{"compound": "IrNi11", "space_group": "P-62m", "method": "BEEF-vdW", "cell volume per atom [Å3/atom]": 11}
{"compound": "Mg2TaN3", "space_group": "C2/c", "system": "-1.5% uniaxial strain along [010]", "method": "DFT-r2SCAN", "cell volume per atom [Å3/atom]": 12}
{"compound": "Ag2VPO6", "space_group": "C2/m", "system": "+2% biaxial strain in the (100) plane", "method": "DFT-PBEsol", "cell volume per atom [Å3/atom]": 12, "experiment": "unstrained Ag2VPO6 (C2/m): volume = 12.33 Å³/atom (diffraction)"}
{"compound": "Mg3SnSeTe3", "space_group": "R3m", "method": "DFT-PBEsol", "cell volume per atom [Å3/atom]": 26}